Calculated properties

PBEsol predicts that Mn$_2$SnAl (#123) has a net magnetization of 1.10 μB per atom. r2SCAN gives ZrPdGe$_2$ (#129) a near-Fermi-level density of states (DOS, window half-width ≈ 0.2 eV) of 0.550 states/eV per atom. r2SCAN gives VNi (P4/mmm) a V/N of 11.6 Å³/atom. SevenNet-l3i5+D3(BJ) (machine-learned potential) predicts that COSe (#160) (+3% (10$\bar{1}$0) biaxial strain) has a total energy per atom referenced to zero strain of 1.414 meV atom⁻¹ and an average in-plane stress (σ$_{xx}$ + σ$_{yy}$)/2 (tensile > 0) of 0.210 GPa. LDA gives CdPbSSe (#160) an effective mass of electrons of 0.20 m₀. HSE06 predicts that PbCd$_4$S$_5$ (#44) has a formation energy of -0.65 eV/atom. PET-MAD-S 1.6+D3(BJ) (machine-learned potential) gives HfZr$_2$Se$_6$ (#163) (+1% (0001) biaxial strain) a V/N of 25.6 Å³/atom. r2SCAN predicts that In$_6$WO$_{12}$ (#148) (-1.5% (11$\bar{2}$0) biaxial strain) has a total energy per atom referenced to zero strain of 4.979 meV atom⁻¹ and an average in-plane stress (σ$_{xx}$ + σ$_{yy}$)/2 (tensile > 0) of -4.060 GPa. r2SCAN predicts that orthorhombic Cu₂ZnTiS₂Se₂ (#42) has an effective mass of electrons of 1.17 m₀. HSE06 gives CuAlSSe (#1) (ordered, space group P1, 58% unlike pairs) a mass density of 4.140 g cm⁻³, an average nearest-neighbor distance of 2.313 angstrom, a lattice parameter along the a axis of 6.623 angstrom, a b-axis length of 6.625 angstrom and a c lattice constant of 7.763 angstrom. HSE06 gives LaAlHfO$_5$ (#15) a calculated smallest valence-to-conduction band gap at the same k-point of 5.178 eV and a median photon energy hν for optical transitions of 10.68 eV. r2SCAN predicts that 10H-SiC (P3m1) has a calculated smallest valence-to-conduction band gap at the same k-point of 3.550 eV. Experimentally, SiC (3C, F-43m) has a smallest direct gap of 6.0 eV (298 K). PET-MAD-S 1.6+D3(BJ) (machine-learned potential) gives C6H2B2Cl2O4 (P-1) (at 2 GPa) a V/N of 11.5 Å³/atom. In the lab, C6H2B2Cl2O4 (P-1) at ambient pressure shows a volume of 13.04 Å³/atom (100 K, diffraction). GAM gives LiCa5Ag5Sn (Imm2) a near-Fermi-level density of states (DOS, window half-width ≈ 0.4 eV) of 0.542 states/eV per atom. WC gives MnCu$_2$Ga (#225) (initial structure: I4/mmm) a calculated energy band gap of 0.00 eV. HSE12 predicts that rock-salt scandium nitride (#225) (ε$_{biax}$ = +1.5% in the (110) plane, all other strains zero) has a calculated smallest valence-to-conduction band gap at the same k-point of 2.335 eV, a total energy per atom referenced to zero strain of 8.366 meV atom⁻¹ and an average in-plane stress (σ$_{xx}$ + σ$_{yy}$)/2 (tensile > 0) of 7.887 GPa. In the lab, unstrained ScN (rock-salt, Fm-3m) shows a smallest direct gap of 2.1 eV. LDA predicts that C$_7$H$_8$N$_4$Te (#4) (at a pressure of 3 GPa) has a directional harmonic mean hole mass ⟨1/m$_h$*⟩⁻¹ of 1.794 m₀. HSE06 predicts that Pd$_3$In (#221) has a near-Fermi-level density of states (DOS, window half-width ≈ 0.2 eV) of 0.417 states/eV per atom and an average Fermi velocity of 6.505 10⁵ m/s. PBEsol gives Sc6SnGeSe4 (C2/m) a V/N of 20.6 Å³/atom. OFR2 predicts that ZrNbP$_2$ (#187) (at a pressure of 5 GPa) has a V/N of 16.6 Å³/atom. HSEsol predicts that CsRbAu$_2$SSe (#38) has a calculated energy band gap of 2.23 eV. RPA@PBEsol gives Ru2Co2Cu2AlGa (P4mm) (remark: doubtful: it includes the strain energy of another functional's geometry) a formation energy of -0.02 eV/atom. MACE-MPA-0+D3(BJ) (machine-learned potential) predicts that CuSnO$_2$ (#12) has a V/N of 17.5 Å³/atom. r2SCAN predicts that WRu3NiSi5 (P4mm) has a formation energy of -0.38 eV/atom. r2SCAN predicts that NiRuCu$_6$ (#123) has a mass density of 9.602 g cm⁻³, an average nearest-neighbor distance of 2.513 angstrom, a lattice parameter along the a axis of 5.177 angstrom, a c lattice constant of 3.491 angstrom and a ⟨d$_{NN}$⟩ (Ru site, 12-fold coordination) of 2.571 angstrom. HSE06 gives PbSiN2 (I-42d) (on the lattice of CaSiN2) a calculated smallest valence-to-conduction band gap at the same k-point of 1.613 eV. HSEsol gives Mn$_8$Ge (#139) (-0.8% (001) biaxial strain) a calculated energy band gap of 0.00 eV. EV93 predicts that MgCd$_2$Te$_3$ (#9) (ε = +1% along [010], all other strain components zero) has a calculated smallest valence-to-conduction band gap at the same k-point of 1.763 eV. mBEEF gives ordered Mg$_{0.75}$Hg$_{0.25}$Se (#25) a V/N of 27.0 Å³/atom. TASK predicts that calcium indate (#139) has an effective mass of electrons of 0.28 m₀. r2SCAN predicts that V$_3$GeSi$_5$ (#107) (at the lattice parameters of W$_3$GeSi$_5$) has an average nearest-neighbor distance of 2.579 angstrom and a ⟨d$_{NN}$⟩ (V site, 10-fold coordination) of 2.628 angstrom. r2SCAN+D4 predicts that C$_6$H$_4$ClNO (#4) (at a pressure of 1 GPa) (remark: doubtful) has a directional harmonic mean hole mass ⟨1/m$_h$*⟩⁻¹ of 5.607 m₀.